{"formula": "L11 PtCu", "case": "(11-20) surface plane, 9.6 Å thick layer", "xc": "AM05", "calculated band gap Eg [eV]": 0.00}
{"formula": "TiPS3", "sg": "No. 148", "case": "isolated sheet, 1L", "xc": "HSE03", "calculated band gap Eg [eV]": 0.00}
{"formula": "PtPdSe2S2", "sg": "Pc", "case": "sheet, 1 layer", "xc": "HSE06@PBE", "calculated band gap Eg [eV]": 1.72}
{"formula": "Ni", "sg": "No. 225", "case": "(311) surface plane, 14.5 Å thick layer", "xc": "GGA-PBE", "calculated band gap Eg [eV]": 0.00, "lab value": "bulk Ni (Fm-3m): band gap 0 eV (a metal, no gap)"}
{"formula": "Bi2MnAlO6", "sg": "No. 146", "xc": "AM05", "calculated band gap Eg [eV]": 0.00}
{"formula": "B2 LiPd", "case": "(110) surface plane, 6.2 Å thick layer", "xc": "GGA-PBEsol", "calculated band gap Eg [eV]": 0.00}
{"formula": "HfSn2S6", "sg": "No. 12", "case": "isolated sheet, 1L", "xc": "PBE+D3(BJ)", "calculated band gap Eg [eV]": 1.02}
{"formula": "ordered AlAs0.5Sb0.5", "sg": "No. 160", "case": "(11-20) surface plane, 8.5 Å thick layer", "xc": "HSE06@PBE", "calculated band gap Eg [eV]": 1.50}
{"formula": "Ga3AlN4", "sg": "Cm", "xc": "HSE06@PBE", "calculated band gap Eg [eV]": 3.73, "lab value": "Al0.25Ga0.75N (alloy): optical gap 4.2 eV (film, nanostructure, 10 K, approximate absorption edge, waveguide layer in GaN quantum dot heterostructure, photoluminescence excitation)"}
{"formula": "ZrNCl", "sg": "R-3m", "case": "sheet, 2 layers", "xc": "HSE", "calculated band gap Eg [eV]": 2.86, "lab value": "bulk ZrNCl (R-3m): band gap 3.0 eV"}
{"formula": "cinnabar-type HgSe", "case": "(10-10) surface plane, 6.2 Å thick layer", "xc": "HSE06@PBE", "calculated band gap Eg [eV]": 1.71, "lab value": "bulk HgSe (F-43m): band gap 0.0 eV (zero-gap material)"}
{"formula": "In4ScAlAs6", "sg": "No. 156", "xc": "HSE", "calculated band gap Eg [eV]": 1.18}
{"formula": "SrMgSe2", "sg": "P4/mmm", "case": "(110) surface, 8.9 Å film", "xc": "r²SCAN", "calculated band gap Eg [eV]": 1.52}
{"formula": "ordered CdS0.5Se0.5", "sg": "No. 156", "case": "(11-20) surface plane, 8.4 Å thick layer", "xc": "rVV10", "calculated band gap Eg [eV]": 1.59}
{"formula": "K", "sg": "No. 229", "case": "(111) surface plane, 21.2 Å thick layer", "xc": "r²SCAN", "calculated band gap Eg [eV]": 0.00, "lab value": "bulk K (bcc, Im-3m): band gap 0 eV (a metal, no gap)"}
{"formula": "KF", "sg": "No. 225", "case": "(001) surface plane, 21.2 Å thick layer", "xc": "GGA-PBEsol", "calculated band gap Eg [eV]": 5.32, "lab value": "bulk KF (rock salt, Fm-3m): band gap 10.8 eV (mostly low-temperature values)"}